Computed values

Within MS-PBEl, SnGeSb2Se5 [R3m] (remark: doubtful: the gap is so narrow that the bands may be crossed or inverted) is found to have a computed smallest direct gap of 0.139 eV.
CsCd4As3 [P4/mmm] was studied in DFT-PBEsol, where its volume equals 26.9 Å³ per atom. Experiment gives it a volume of 27.29 Å³/atom (200 K, diffraction).
CsRbLi2Se2 [P4mm] was studied in DFT-r2SCAN, where its hole mass (harmonic mean over directions) equals 0.986 m_e.
Cs5CuSbAs [R3m] was studied in DFT-HSE06, where its computed smallest direct gap equals 1.821 eV.